Calculated properties

compound, space group, case, measured, method, remark, result
Mo2S2SeTe, "P3m1, no. 156", -, -, DFT-LDA, -, calculated width of the largest electronic gap close to E_F 0.205 eV; calculated highest occupied to lowest unoccupied eigenvalue gap 0.205 eV
Y2Sc3In3N8, "Pmm2, no. 25", -, -, DFT (PBE), doubtful, direction-averaged hole mass m_h (harmonic mean) 0.582 m_e
Sn2SeTe, R-3m, "(11-20) surface, 6.5 Å film", -, DFT (PBE), -, work function Φ 4.07 eV
CdZnSSe(11-20) surface, "P3m1, no. 156", t_film = 8.2 Å, "Cd0.5Zn0.5S0.5Se0.5 (wurtzite, P63mc): band gap = 2.43 eV (film, 300 K, optical transmission)", HSE06@PBE, -, calculated lowest direct band-gap energy E_dir 2.657 eV
8H-ZnS, -, "substitutional Se impurity at the S site (Se_S) (site 2 of 4), substituted fraction x = 1/24", "undoped ZnS (8H, P63mc): band gap = 3.83 eV", HSE06@PBE, -, calculated width of the largest electronic gap close to E_F 3.085 eV; calculated highest occupied to lowest unoccupied eigenvalue gap 3.085 eV
ZrMoN2, "P-6m2, no. 187", -, -, DFT (PBEsol), -, average volume per atom 10.9 A^3/atom
α-TiCl3, R-3, -, -, PBE+D3(BJ), -, electronic density of states near the Fermi level (within about 0.2 eV) 0.663 states/eV per atom; spin polarisation in the vicinity of the Fermi level 99.98 %; largest on-site spin moment 0.739 μB
rocksalt TaC(001) surface, -, t_film = 4.4 Å, -, MS2, -, electronic density of states near the Fermi level (within about 0.2 eV) 0.361 states/eV per atom
Pt3PdGe2Si2, "Pm, no. 6", "substitutional Al impurity at the Ge site (Al_Ge) (next to 2 Ge, 2 Pd and 4 Pt), Al doping level: 12.5%", -, DFT-LDA, -, electronic density of states near the Fermi level (within about 0.4 eV) 0.257 states/eV per atom
C16 Al2Cu, -, -, -, r2SCAN+rVV10, -, electronic density of states near the Fermi level (within about 0.2 eV) 0.317 states/eV per atom
Ta6CN5(010) surface, "Amm2, no. 38", t_film = 9.1 Å, -, MACE-MPA-0 (machine-learned potential), -, surface energy σ 2.32 J m⁻²
Al2InGa9N12, "Cm, no. 8", -, -, GFN1-xTB (tight binding), -, "G_VRH 48.50 GPa; Young's modulus (Voigt–Reuss–Hill average) 123.9 GPa; Γ-point frequency of the computational cell's topmost phonon branch 528.7 cm⁻¹; energy of mixing ΔE_mix (reference states: InGa3N4 and AlGa3N4, both in space group Cm) -12.32 meV per atom; Hill-averaged Poisson ratio 0.277; empirically estimated Vickers hardness 7.323 GPa"
BiSbSe2Te, "R3m, no. 160", "nanosheet, 1-layer-thick film", -, DFT-LDA, doubtful: it includes the strain energy of another functional's geometry, formation energy -0.17 eV atom⁻¹
Al5Sb3PAs, P1, -, -, MACE-MPA-0 (machine-learned potential), -, "G_VRH 29.88 GPa; Young's modulus (Voigt–Reuss–Hill average) 77.12 GPa; Γ-point frequency of the computational cell's topmost phonon branch 366.6 cm⁻¹; energy of mixing ΔE_mix (reference states: Al5P4As and Al5Sb4As, both in space group I-4) 21.10 meV per atom"
Mg3Zn3Te2Se4, "Cm, no. 8", -, -, HSE06@PBE, -, calculated energy gap 2.44 eV
HfSSe, P2/m, "sheet, 1 layer", -, GLLB-SC, -, direction-averaged hole mass m_h (harmonic mean) 0.228 m_e
SrS, -, "(001)-oriented slab, ~9 Å thick, outermost Sr replaced by Ba", -, r2SCAN meta-GGA, -, E_vac − E_VBM 3.69 eV
LaThZn, "Ima2, no. 46", -, -, TPSS, -, electronic density of states near the Fermi level (within about 0.4 eV) 1.177 states/eV per atom
L11 PtPd(11-20) surface, -, t_film = 8.2 Å, -, DFT (PBE), doubtful: it includes the strain energy of another functional's geometry, surface energy σ 1.79 J m⁻²
ReMoS2Te2, P3m1, -, -, optB88-vdW, -, electronic density of states near the Fermi level (within about 0.4 eV) 0.420 states/eV per atom
L12 AlCo3, -, -, -, MS2, doubtful: it includes the strain energy of another functional's geometry, ΔE_mix vs. Fm-3m Al and Fm-3m Co -242.2 meV per atom
MgGeO3, -, "(100)-oriented slab, thickness: approx. 11 Å, indexing: ordered cell, substitution: Se for outermost O", -, DFT (PBEsol), doubtful, electronic density of states near the Fermi level (within about 0.2 eV) 0.114 states/eV per atom
In2GaN3, P3m1, "Pb substituting for In (site 4 of 4), 8.33% Pb", -, DFT (PBE), -, a-axis lattice constant 3.470 Å; c-axis lattice parameter 17.06 Å; average bond length at the dopant site (4 nearest neighbors) 2.236 Å; lattice volume change on a per-atom basis 1.169 %
SnSi2Ge3, "Cm, no. 8", "neutral Ge on the Si site (Ge_Si) (site 3 of 4), 36-atom cell, chemical potentials of the pure elements", -, r2SCAN meta-GGA, doubtful: it includes the strain energy of another functional's geometry, formation energy -0.02 eV